Computed values

We ran vdW-DF3-opt1 on Zr3Te4 in R-3m and found that its enthalpy of formation is -0.73 eV atom⁻¹.
When CaSc2AlO in P4/mmm is calculated with HSE12s, the atomic volume is 18.3 Å3/atom.
We ran SCAN on ScInN2 in No. 99 and found that its reciprocal of the direction-averaged inverse hole effective mass is 0.687 mₑ.
We ran PBEsol on Ba3SrO8 in Imm2 and found that its reciprocal of the direction-averaged inverse hole effective mass is 2.144 mₑ, its Voigt–Reuss–Hill shear modulus is 14.51 GPa, its polycrystalline Young's modulus (Hill) is 39.52 GPa, its maximum zone-centre vibrational frequency of the computational cell is 904.5 1/cm, its ν_VRH is 0.362 and its polycrystalline longitudinal elastic wave velocity vl is 3.872 km/s.
We ran PBEsol on CaY2InS in No. 123 and found that its ρ_calc is 4.458 g/cm^3, its mean NN distance is 2.783 Å, its unit-cell parameter a is 5.143 Å, its c is 5.138 Å and its avg. NN distance at the Y site (2 neighbors) is 2.571 Å.
When Nb2Co3Cu in No. 166 is calculated with SevenNet-l3i5 (machine-learned potential), the enthalpy of formation is -0.10 eV atom⁻¹.
We ran WC on LaScO3 in No. 187 and found that its electron band mass is 0.53 mₑ.
We ran PBEsol on RbNa2As in No. 225 and found that its atomic volume is 26.2 Å3/atom.
When HfS2 in No. 166 is calculated with r2SCAN, the calculated lowest direct band-gap energy E_dir is 2.333 eV.
When 1T-HfSe2 (uniaxial [0001] strain of +1%) is calculated with r2SCAN+D3(BJ) (remark: without LO-TO splitting), the highest optical phonon frequency at Γ is 223 1/cm.
When Li2Be2PAs in No. 187 is calculated with PBEsol, the atomic volume is 14.4 Å3/atom.
We ran SG4 on KRb3Br4F4 in Amm2 and found that its calculated bandgap is 2.13 eV.
We ran BLYP on Rb2SeCl4I2 in No. 139 and found that its enthalpy of formation is -0.99 eV atom⁻¹.
We ran RPA@r2SCAN on Li2Ge2AsP in Pm (remark: doubtful: the cell and its end members may not have kept one structure) and found that its enthalpy of mixing ΔH_mix from the R3m end members LiGeP and LiGeAs is 7.697 meV per atom.
Measurements on LaSF (tetragonal, PbFCl type, P4/nmm) find an optical gap of 3.0 eV (diffuse reflectance). We ran AM05 on LaSF in No. 194 and found that its calculated bandgap is 1.76 eV.
When In2GaAl3Sb6 in No. 115 is calculated with PET-OMAD-S+D3(BJ) (machine-learned potential), the min. optical phonon freq. at Γ (imag. as negative) is 35.26 1/cm, the mean κ_lat (T = 300 K) is 9.759 W m-1 K-1, the lattice contribution to the thermal conductivity normal to the c axis at 300 K is 10.85 W m-1 K-1, the c-axis phonon thermal conductivity κph at T = 300 K is 7.587 W m-1 K-1 and the isotopically pure lattice thermal conductivity κ_pure at 300 K, averaged over x, y and z is 9.825 W m-1 K-1.
We ran r2SCAN+SOC on In4NP3 in R3m (+1% biaxial strain in the (0001) plane) and found that its calculated bandgap is 0.00 eV.
When SrYZn2Si2 in P-3m1 is calculated with HSE06 (remark: doubtful: it includes the strain energy of another functional's geometry), the enthalpy of formation is -0.56 eV atom⁻¹.
In the lab, YSi (Cmcm) shows a = 4.25 Å (on the paper's own axes). In the lab, unstrained YSi (Cmcm) shows a density of 4.515 g/cm³ (X-ray). When CrB-type YSi in No. 63 (ε_biax = -1.5% in the (100) plane) is calculated with r2SCAN, the unit-cell parameter a is 4.327 Å, the lattice constant b is 10.41 Å, the c is 3.781 Å, the ρ_calc is 4.565 g/cm^3, the mean NN distance is 2.708 Å and the distance from silicon to the closest atom in its first coordination shell is 2.466 Å.
We ran PBEsol on VRuCoSi3 in R3m (at 12 GPa) and found that its average DOS within approximately ±0.2 eV of the Fermi level is 0.690 states/eV per atom.
Experimentally, unstrained RhSn2 (I4/mcm) has a volume of 19.37 Å³/atom (diffraction). When RhSn2 in No. 140 (ε_biax = +2% in the (110) plane) is calculated with MACE-MPA-0 (machine-learned potential), the atomic volume is 20.7 Å3/atom.
We ran PBEsol on KAgO2 in No. 63 and found that its static εr is 6.8.
In experiments on CoFe0.5Al0.5 (Pm-3m), the ordered moment is 2.68 μB (film, 10 nm, for Fe, 300 K, XMCD sum rules). When Co2FeAl in No. 225 (under biaxial strain of -3% in the (001) plane, other dimensions fixed) is calculated with LDA (VWN), the average DOS within approximately ±0.2 eV of the Fermi level is 0.451 states/eV per atom, the mean carrier speed at the Fermi energy is 4.095 10⁵ m/s, the spin polarization ratio near the Fermi energy is -2.60 % and the max. atomic spin moment ms is 2.583 μ_B.
When C2Cl4S2 in No. 14 (P = 6 GPa) is calculated with optB88-vdW, the atomic volume is 17.5 Å3/atom.
We ran CHGNet 0.3.0 (machine-learned potential) on Zn2STe in P3m1 and found that its atomic volume is 24.8 Å3/atom.
When W3Cr5 in P4/mmm is calculated with PBEsol, the elastic tensor component C33 is 514.0 GPa, the elastic tensor component C44 is 104.1 GPa, the ν_VRH is 0.315, the polycrystalline longitudinal elastic wave velocity vl is 5.947 km/s, the polycrystalline transverse sound velocity is 3.094 km/s and the Debye temperature ΘD from the average sound velocity is 439.2 K.
When GaAlN2 in No. 166 (uniaxial [11-20] strain of +1.6%) is calculated with PBEsol, the min. optical phonon freq. at Γ (imag. as negative) is 177.1 1/cm, the mean κ_lat (T = 300 K) is 15.58 W m-1 K-1, the lattice contribution to the thermal conductivity normal to the c axis at 300 K is 15.47 W m-1 K-1, the c-axis phonon thermal conductivity κph at T = 300 K is 15.80 W m-1 K-1 and the isotopically pure lattice thermal conductivity κ_pure at 300 K, averaged over x, y and z is 15.67 W m-1 K-1.
When WGe2 in No. 139 (uniaxial [100] strain of +1.5%) is calculated with WC, the average DOS within approximately ±0.2 eV of the Fermi level is 0.277 states/eV per atom and the mean carrier speed at the Fermi energy is 4.436 10⁵ m/s.
We ran AM05 on C54 TiSi2 in Fddd and found that its average DOS within approximately ±0.2 eV of the Fermi level is 0.366 states/eV per atom.
We ran r2SCAN on Zr3V2Zn in No. 123 (remark: not the ground state; doubtful) and found that its min. optical phonon freq. at Γ (imag. as negative) is 81.26 1/cm.
We ran PBEsol on In2Ga3P4Sb in No. 8 and found that its electron band mass is 0.06 mₑ.
When Zr4GaSi in No. 97 is calculated with optB86b-vdW (remark: doubtful: it includes the strain energy of another functional's geometry), the enthalpy of formation is -0.64 eV atom⁻¹.